Formula; Symmetry; Case; Method; Remark; Result; expt.
ZnIn2SnP4; I-42m; temperature: 300; Boltzmann equation in r2SCAN+rVV10; -; "direction-averaged lattice thermal conductivity κ_L at 300 K from dispersion-corrected r2SCAN 39.5 W/mK; minimum over directions of the lattice thermal conductivity κ_l at 300 K from r2SCAN Boltzmann transport 39.36 W/mK; κ_L anisotropy (max/min) at 300 K from the r²SCAN phonon BTE 1.01; r2SCAN BTE mode-averaged phonon linewidth normalized by frequency at 300 K 0.33 %; wave-like tunneling fraction of the lattice thermal conductivity at 300 K from the Boltzmann transport equation with r2SCAN 0.18 %"; -
CuAu-ordered InGaP2; P-4m2; temperature: 300; Boltzmann equation in r2SCAN+rVV10; -; "direction-averaged lattice thermal conductivity κ_L at 300 K from dispersion-corrected r2SCAN 58.3 W/mK; minimum over directions of the lattice thermal conductivity κ_l at 300 K from r2SCAN Boltzmann transport 50.80 W/mK; κ_L anisotropy (max/min) at 300 K from the r²SCAN phonon BTE 1.22; r2SCAN BTE mode-averaged phonon linewidth normalized by frequency at 300 K 0.26 %; wave-like tunneling fraction of the lattice thermal conductivity at 300 K from the Boltzmann transport equation with r2SCAN 0.05 %"; -
Zn2SeS; R3m; temperature: 300; Boltzmann equation in r2SCAN+rVV10; -; "direction-averaged lattice thermal conductivity κ_L at 300 K from dispersion-corrected r2SCAN 17.9 W/mK; minimum over directions of the lattice thermal conductivity κ_l at 300 K from r2SCAN Boltzmann transport 17.53 W/mK; κ_L anisotropy (max/min) at 300 K from the r²SCAN phonon BTE 1.03; r2SCAN BTE mode-averaged phonon linewidth normalized by frequency at 300 K 1.44 %; wave-like tunneling fraction of the lattice thermal conductivity at 300 K from the Boltzmann transport equation with r2SCAN 0.67 %"; -
Zn2InPSe2; R3m; temperature: 300; Boltzmann equation in r2SCAN+rVV10; -; "direction-averaged lattice thermal conductivity κ_L at 300 K from dispersion-corrected r2SCAN 13.3 W/mK; minimum over directions of the lattice thermal conductivity κ_l at 300 K from r2SCAN Boltzmann transport 12.22 W/mK; κ_L anisotropy (max/min) at 300 K from the r²SCAN phonon BTE 1.13; r2SCAN BTE mode-averaged phonon linewidth normalized by frequency at 300 K 0.89 %; wave-like tunneling fraction of the lattice thermal conductivity at 300 K from the Boltzmann transport equation with r2SCAN 0.45 %"; -
TmCuZnS3; R3m; temperature: 300; Boltzmann equation in r2SCAN+rVV10; -; "direction-averaged lattice thermal conductivity κ_L at 300 K from dispersion-corrected r2SCAN 7.5 W/mK; minimum over directions of the lattice thermal conductivity κ_l at 300 K from r2SCAN Boltzmann transport 5.65 W/mK; κ_L anisotropy (max/min) at 300 K from the r²SCAN phonon BTE 1.50; r2SCAN BTE mode-averaged phonon linewidth normalized by frequency at 300 K 2.03 %; wave-like tunneling fraction of the lattice thermal conductivity at 300 K from the Boltzmann transport equation with r2SCAN 1.20 %"; -
Be5Se4S; R3m; temperature: 300; Boltzmann equation in r2SCAN+rVV10; -; "direction-averaged lattice thermal conductivity κ_L at 300 K from dispersion-corrected r2SCAN 61.2 W/mK; r2SCAN BTE mode-averaged phonon linewidth normalized by frequency at 300 K 0.22 %"; -
ZnBe4Te5; R3m; temperature: 300; Boltzmann equation in r2SCAN+rVV10; -; "direction-averaged lattice thermal conductivity κ_L at 300 K from dispersion-corrected r2SCAN 27.4 W/mK; minimum over directions of the lattice thermal conductivity κ_l at 300 K from r2SCAN Boltzmann transport 15.87 W/mK; κ_L anisotropy (max/min) at 300 K from the r²SCAN phonon BTE 2.09; r2SCAN BTE mode-averaged phonon linewidth normalized by frequency at 300 K 0.44 %; wave-like tunneling fraction of the lattice thermal conductivity at 300 K from the Boltzmann transport equation with r2SCAN 0.36 %"; -
Ge6W8Mo3As6Te5Se2S15; P3; temperature: 300; Boltzmann equation in r2SCAN+rVV10; -; "direction-averaged lattice thermal conductivity κ_L at 300 K from dispersion-corrected r2SCAN 32.1 W/mK; r2SCAN BTE mode-averaged phonon linewidth normalized by frequency at 300 K 0.32 %; wave-like tunneling fraction of the lattice thermal conductivity at 300 K from the Boltzmann transport equation with r2SCAN 2.00 %"; -
CdGa2SnP4; I-42m; temperature: 300; Boltzmann equation in r2SCAN+rVV10; -; "direction-averaged lattice thermal conductivity κ_L at 300 K from dispersion-corrected r2SCAN 26.8 W/mK; minimum over directions of the lattice thermal conductivity κ_l at 300 K from r2SCAN Boltzmann transport 24.59 W/mK; κ_L anisotropy (max/min) at 300 K from the r²SCAN phonon BTE 1.14; r2SCAN BTE mode-averaged phonon linewidth normalized by frequency at 300 K 0.32 %; wave-like tunneling fraction of the lattice thermal conductivity at 300 K from the Boltzmann transport equation with r2SCAN 0.26 %"; -
Ag2InGaTe4; I-42m; temperature: 300; Boltzmann equation in r2SCAN+rVV10; -; "direction-averaged lattice thermal conductivity κ_L at 300 K from dispersion-corrected r2SCAN 1.45 W/mK; minimum over directions of the lattice thermal conductivity κ_l at 300 K from r2SCAN Boltzmann transport 1.11 W/mK; κ_L anisotropy (max/min) at 300 K from the r²SCAN phonon BTE 1.45; r2SCAN BTE mode-averaged phonon linewidth normalized by frequency at 300 K 4.51 %; wave-like tunneling fraction of the lattice thermal conductivity at 300 K from the Boltzmann transport equation with r2SCAN 7.19 %"; -
chalcopyrite zinc germanium arsenide; -; temperature: 300; Boltzmann equation in r2SCAN+rVV10; -; "direction-averaged lattice thermal conductivity κ_L at 300 K from dispersion-corrected r2SCAN 20.6 W/mK; minimum over directions of the lattice thermal conductivity κ_l at 300 K from r2SCAN Boltzmann transport 20.26 W/mK; κ_L anisotropy (max/min) at 300 K from the r²SCAN phonon BTE 1.04; r2SCAN BTE mode-averaged phonon linewidth normalized by frequency at 300 K 0.73 %; wave-like tunneling fraction of the lattice thermal conductivity at 300 K from the Boltzmann transport equation with r2SCAN 1.10 %"; thermal conductivity 11 W/(m K) (300 K)
Tl2BaSnTe4; P-42_1c; temperature: 300; Boltzmann equation in r2SCAN+rVV10; -; "direction-averaged lattice thermal conductivity κ_L at 300 K from dispersion-corrected r2SCAN 0.27 W/mK; minimum over directions of the lattice thermal conductivity κ_l at 300 K from r2SCAN Boltzmann transport 0.24 W/mK; κ_L anisotropy (max/min) at 300 K from the r²SCAN phonon BTE 1.23; r2SCAN BTE mode-averaged phonon linewidth normalized by frequency at 300 K 4.94 %; wave-like tunneling fraction of the lattice thermal conductivity at 300 K from the Boltzmann transport equation with r2SCAN 34.87 %"; -
CsGeTe2; P21/c; temperature: 300; Boltzmann equation in r2SCAN+rVV10; -; "direction-averaged lattice thermal conductivity κ_L at 300 K from dispersion-corrected r2SCAN 0.67 W/mK; minimum over directions of the lattice thermal conductivity κ_l at 300 K from r2SCAN Boltzmann transport 0.47 W/mK; κ_L anisotropy (max/min) at 300 K from the r²SCAN phonon BTE 2.00; r2SCAN BTE mode-averaged phonon linewidth normalized by frequency at 300 K 2.27 %; wave-like tunneling fraction of the lattice thermal conductivity at 300 K from the Boltzmann transport equation with r2SCAN 12.21 %"; -
Ge6W8Mo3As6Te6Se2S14; P3; temperature: 300; Boltzmann equation in r2SCAN+rVV10; -; "direction-averaged lattice thermal conductivity κ_L at 300 K from dispersion-corrected r2SCAN 25.8 W/mK; r2SCAN BTE mode-averaged phonon linewidth normalized by frequency at 300 K 0.31 %; wave-like tunneling fraction of the lattice thermal conductivity at 300 K from the Boltzmann transport equation with r2SCAN 2.00 %"; -
RuOs3Ge4; R3; temperature: 300; Boltzmann equation in r2SCAN+rVV10; -; "direction-averaged lattice thermal conductivity κ_L at 300 K from dispersion-corrected r2SCAN 8.2 W/mK; minimum over directions of the lattice thermal conductivity κ_l at 300 K from r2SCAN Boltzmann transport 7.91 W/mK; κ_L anisotropy (max/min) at 300 K from the r²SCAN phonon BTE 1.11; r2SCAN BTE mode-averaged phonon linewidth normalized by frequency at 300 K 0.76 %; wave-like tunneling fraction of the lattice thermal conductivity at 300 K from the Boltzmann transport equation with r2SCAN 1.44 %"; -
PtSiS; R3m; temperature: 300; Boltzmann equation in r2SCAN+D4; -; "direction-averaged lattice thermal conductivity κ_L at 300 K from dispersion-corrected r2SCAN 59.0 W/mK; minimum over directions of the lattice thermal conductivity κ_l at 300 K from r2SCAN Boltzmann transport 44.77 W/mK; κ_L anisotropy (max/min) at 300 K from the r²SCAN phonon BTE 1.48; r2SCAN BTE mode-averaged phonon linewidth normalized by frequency at 300 K 0.44 %; wave-like tunneling fraction of the lattice thermal conductivity at 300 K from the Boltzmann transport equation with r2SCAN 0.14 %"; -
Cu3ZrTeI5; P3_1; temperature: 300; Boltzmann equation in r2SCAN+rVV10; -; "direction-averaged lattice thermal conductivity κ_L at 300 K from dispersion-corrected r2SCAN 0.53 W/mK; minimum over directions of the lattice thermal conductivity κ_l at 300 K from r2SCAN Boltzmann transport 0.40 W/mK; κ_L anisotropy (max/min) at 300 K from the r²SCAN phonon BTE 2.04; r2SCAN BTE mode-averaged phonon linewidth normalized by frequency at 300 K 5.81 %; wave-like tunneling fraction of the lattice thermal conductivity at 300 K from the Boltzmann transport equation with r2SCAN 25.93 %"; -
2H-tungsten disulfide; -; temperature: 300; Boltzmann equation in r2SCAN+rVV10; -; "direction-averaged lattice thermal conductivity κ_L at 300 K from dispersion-corrected r2SCAN 131.1 W/mK; minimum over directions of the lattice thermal conductivity κ_l at 300 K from r2SCAN Boltzmann transport 1.90 W/mK; κ_L anisotropy (max/min) at 300 K from the r²SCAN phonon BTE 102.74; r2SCAN BTE mode-averaged phonon linewidth normalized by frequency at 300 K 0.15 %; wave-like tunneling fraction of the lattice thermal conductivity at 300 K from the Boltzmann transport equation with r2SCAN 0.03 %"; thermal conductivity 53 W/(m K) (bilayer)
Cs5SnP3; P2_1/c; temperature: 300; Boltzmann equation in r2SCAN+rVV10; -; "direction-averaged lattice thermal conductivity κ_L at 300 K from dispersion-corrected r2SCAN 0.26 W/mK; minimum over directions of the lattice thermal conductivity κ_l at 300 K from r2SCAN Boltzmann transport 0.24 W/mK; κ_L anisotropy (max/min) at 300 K from the r²SCAN phonon BTE 1.14; r2SCAN BTE mode-averaged phonon linewidth normalized by frequency at 300 K 5.04 %; wave-like tunneling fraction of the lattice thermal conductivity at 300 K from the Boltzmann transport equation with r2SCAN 52.03 %"; -
HfCl2; P63/mmc; temperature: 300; Boltzmann equation in r2SCAN+rVV10; -; "direction-averaged lattice thermal conductivity κ_L at 300 K from dispersion-corrected r2SCAN 45.0 W/mK; minimum over directions of the lattice thermal conductivity κ_l at 300 K from r2SCAN Boltzmann transport 1.17 W/mK; κ_L anisotropy (max/min) at 300 K from the r²SCAN phonon BTE 57.09; r2SCAN BTE mode-averaged phonon linewidth normalized by frequency at 300 K 0.30 %; wave-like tunneling fraction of the lattice thermal conductivity at 300 K from the Boltzmann transport equation with r2SCAN 0.00 %"; -
wurtzite boron arsenide; P6_3mc; temperature: 300; Boltzmann equation in r2SCAN+rVV10; -; "direction-averaged lattice thermal conductivity κ_L at 300 K from dispersion-corrected r2SCAN 1064.90 W/mK; minimum over directions of the lattice thermal conductivity κ_l at 300 K from r2SCAN Boltzmann transport 872.95 W/mK; κ_L anisotropy (max/min) at 300 K from the r²SCAN phonon BTE 1.33; r2SCAN BTE mode-averaged phonon linewidth normalized by frequency at 300 K 0.03 %; wave-like tunneling fraction of the lattice thermal conductivity at 300 K from the Boltzmann transport equation with r2SCAN 0.00 %"; BAs (zincblende, F-43m): thermal conductivity 1000 W/(m K) (single crystal, grown by chemical vapor transport)
CsMnBi; P4/nmm; temperature: 300; Boltzmann equation in r2SCAN+rVV10; without scattering by spins; "direction-averaged lattice thermal conductivity κ_L at 300 K from dispersion-corrected r2SCAN 2.21 W/mK; minimum over directions of the lattice thermal conductivity κ_l at 300 K from r2SCAN Boltzmann transport 0.84 W/mK; κ_L anisotropy (max/min) at 300 K from the r²SCAN phonon BTE 3.46"; -
CdGa2SiN4; Pmn21; temperature: 300; Boltzmann equation in r2SCAN+rVV10; -; "direction-averaged lattice thermal conductivity κ_L at 300 K from dispersion-corrected r2SCAN 39.5 W/mK; minimum over directions of the lattice thermal conductivity κ_l at 300 K from r2SCAN Boltzmann transport 34.40 W/mK; κ_L anisotropy (max/min) at 300 K from the r²SCAN phonon BTE 1.26; r2SCAN BTE mode-averaged phonon linewidth normalized by frequency at 300 K 0.51 %; wave-like tunneling fraction of the lattice thermal conductivity at 300 K from the Boltzmann transport equation with r2SCAN 0.29 %"; -
Al3AsSe3; R3m; temperature: 300; Boltzmann equation in r2SCAN+rVV10; -; "direction-averaged lattice thermal conductivity κ_L at 300 K from dispersion-corrected r2SCAN 14.9 W/mK; minimum over directions of the lattice thermal conductivity κ_l at 300 K from r2SCAN Boltzmann transport 14.26 W/mK; κ_L anisotropy (max/min) at 300 K from the r²SCAN phonon BTE 1.14; r2SCAN BTE mode-averaged phonon linewidth normalized by frequency at 300 K 0.59 %; wave-like tunneling fraction of the lattice thermal conductivity at 300 K from the Boltzmann transport equation with r2SCAN 0.78 %"; -